We ran GW (G0W0@r2SCAN) on Al5O6(BO3) in Cmc21 and found that its calculated band-gap energy is 8.3 eV.

When ScPt2ZnGa2 in P-3m1 is calculated with DFT (r2SCAN), the ε2 at 3 eV excluding the intraband (Drude) term is 11 and the ε2 at 5 eV excluding the intraband (Drude) term is 8.3.

We ran DFT (r2SCAN) on VRh2Al3 in P4/mmm and found that its V/N is 14 Å³/atom.

When Fe3Al2B2 in Cmmm is calculated with DFT (r2SCAN), the elastic stiffness constant C11 is 361 GPa, the elastic stiffness constant C12 is 107 GPa, the elastic stiffness constant C13 is 109 GPa, the elastic stiffness constant C22 is 232 GPa, the elastic stiffness constant C23 is 113 GPa and the elastic stiffness constant C33 is 339 GPa.

When YZn2Al in Cmcm is calculated with DFT (r2SCAN), the elastic stiffness constant C44 is 52.5 GPa, the elastic stiffness constant C55 is 76.3 GPa and the elastic stiffness constant C66 is 49.1 GPa.

We ran DFT (r2SCAN) on ZrVMn in Imma and found that its local magnetic moment on Zr is -0.45 μB, its local magnetic moment on V is -1.51 μB and its local magnetic moment on Mn is 2.88 μB.

We ran hybrid DFT (HSE06) on SrN in C2/m and found that its calculated minimum direct energy gap is 1.13 eV.

We ran r2SCAN+rVV10 on Ag3TeSe in R-3m and found that its 4d orbital population per Ag atom (occupied states) is 9.8, its normalized first moment of the occupied Ag 4d projected density of states about EF is -4.52 eV, its 5s orbital population per Te atom (occupied states) is 1.9, its normalized first moment of the occupied Te 5s projected density of states about EF is -11.88 eV, its 5p orbital population per Te atom (occupied states) is 4.4 and its normalized first moment of the occupied Te 5p projected density of states about EF is -3.43 eV.

We ran DFT (r2SCAN) on Pd6PtCu5 in P2/m and found that its V/N is 14 Å³/atom.

When VW4Mo2 in P-1 is calculated with DFT (r2SCAN) (remark: metallic, and in good metals electrons carry most of the heat), the B/G is 2.12, the longitudinal acoustic velocity is 5.60 km/s, the transverse speed of sound is 3.01 km/s, the average sound velocity is 3.36 km/s, the ΘD is 402 K and the minimum lattice thermal conductivity is 1.0 W/m·K.

We ran DFT (r2SCAN) on Ca4AgAu3 in I4/mmm and found that its product of resistivity and electron mean free path along the least favourable axis is 10.5 ×10⁻¹⁶ Ω m².

We ran DFT (r2SCAN) on RaTcF6 in R-3m and found that its CBM effective mass is 40.00 m_e.

When V2Ni2Rh in C2/m is calculated with DFT (r2SCAN), the elastic stiffness constant C44 is 142 GPa, the elastic stiffness constant C55 is 89.7 GPa, the elastic stiffness constant C66 is 111 GPa, the elastic stiffness constant C15 is 28.0 GPa, the elastic stiffness constant C25 is 4.7 GPa and the elastic stiffness constant C35 is -34.6 GPa.

We ran r2SCAN+rVV10 on FeIn2Se4 in I-42m and found that its minimum iron–selenium bond distance d_min is 2.45 Å and its minimum indium–selenium bond distance d_min is 2.60 Å.

When Y2Pt2Al in C2/c is calculated with DFT (r2SCAN), the real permittivity ε′ at 633 nm is -5.3 and the ε2 at 633 nm is 15.

When LuOsH5 in Cmcm is calculated with DFT (r2SCAN), the calculated band-gap energy is 1.8 eV.

When K3Ag2PbF9 in P-3m1 is calculated with DFT (r2SCAN), the 3p orbital population per K atom (occupied states) is 6.0, the normalized first moment of the occupied K 3p projected density of states about EF is -13.06 eV, the 4d orbital population per Ag atom (occupied states) is 9.6, the normalized first moment of the occupied Ag 4d projected density of states about EF is -2.37 eV, the 6s orbital population per Pb atom (occupied states) is 1.4 and the normalized first moment of the occupied Pb 6s projected density of states about EF is -6.32 eV.

When Ba13Y6F43 in R3 is calculated with DFT (r2SCAN), the E_form is -4.3 eV/atom.

We ran DFT (r2SCAN) on Cr3NiAs4 in P2/m and found that its density of states at the Fermi energy is 0.26 per eV per atom.

We ran DFT (r2SCAN) on MoNiAu2 in P4mm and found that its reflectivity for light of wavelength 450 nm is 58 %, its reflectivity for light of wavelength 550 nm is 60 %, its reflectivity for light of wavelength 633 nm is 65 % and its reflectivity for light of wavelength 650 nm is 66 %.

When RaMn(CO3)F2 in P63/m is calculated with r2SCAN+U shifted to the HSE06 gap, the static refractive index n(0) is 1.67, the high-frequency dielectric constant is 2.78, the real refractive index (589 nm) is 1.68, the optical birefringence (λ → ∞) is 0.094, the birefringence at 589 nm is 0.099 and the Abbe coefficient is 66.

When YZr2Ga in Cmcm is calculated with DFT (r2SCAN), the 4p orbital population per Ga atom (occupied states) is 2.6 and the normalized first moment of the occupied Ga 4p projected density of states about EF is -1.43 eV.

We ran r2SCAN+rVV10 on La3AlO in Pm-3m and found that its V/N is 25 Å³/atom.

When WSeS in P-6m2 is calculated with r2SCAN shifted to the HSE06 gap + spin-orbit coupling, the refractive index for 589 nm light polarised normal to the c axis is 4.58 and the nc(589 nm) is 3.18.

When Bi2Al4O9 in Pbam is calculated with DFT (r2SCAN), the pressure coefficient of the band gap dE_g/dP is -28.0 meV/GPa, the calculated ∂Eg/∂(ln V) is 3.42 eV, the calculated derivative of the smallest direct gap with respect to ln V is 3.42 eV and the bulk modulus −V(∂P/∂V) is 122 GPa. Experiment gives Bi2Al4O9 (Pbam) a bulk modulus of 122 GPa (synchrotron powder XRD in diamond anvil cell).

We ran DFT (r2SCAN) on BaTeO4 in I41/a and found that its E_form is -1.9 eV/atom.

We ran r2SCAN + spin-orbit coupling on NaBaPtH3 in P63/mmc and found that its spin splitting of the valence band is 0.00 meV, its k-linear spin-splitting coefficient of the valence band is 0.00 eV Å, its spin splitting of the conduction band is 0.00 meV and its spin-splitting parameter α of the conduction band is 0.00 eV Å.

When CsRbCuF4 in Cmcm is calculated with DFT (r2SCAN), the electron effective mass along [001] is 4.7 m_e and the electron effective mass along the a axis is 4.7 m_e.

When SrPdGaGe2 in I-4m2 is calculated with DFT (r2SCAN), the zz component of the Ge electric-field-gradient tensor in its principal axis system is -6.97 ×10²¹ V/m², the Ge quadrupolar asymmetry parameter ηQ is 0.67, the absolute value of the nuclear quadrupole coupling constant of germanium is 33.0 MHz and the Ge NQR frequency ν_NQR (highest line) is 5.30 MHz.

When Cu3ZnNi4O12 in Im-3 is calculated with r2SCAN+U, the local magnetic moment on Cu is 0.09 μB, the local magnetic moment on Ni is 0.98 μB and the local magnetic moment on O is -0.11 μB.

When CrNi14Si in P4/mmm is calculated with DFT (r2SCAN), the plasma frequency is 3.60 eV, the rms Fermi velocity ⟨v_F²⟩^(1/2) is 2.14 ×10⁵ m/s, the bulk resistivity × electron mean free path is 11.0 ×10⁻¹⁶ Ω m², the minimum unscreened plasma frequency is 3.00 eV, the maximum plasma frequency is 3.86 eV and the figure of merit ρλ along the optimal transport axis is 9.90 ×10⁻¹⁶ Ω m².

We ran r2SCAN+rVV10 on RbTlCuI3 in Cmcm and found that its minimum copper–iodine bond distance d_min is 2.61 Å, its minimum thallium–iodine bond distance d_min is 3.39 Å and its minimum rubidium–iodine bond distance d_min is 3.61 Å.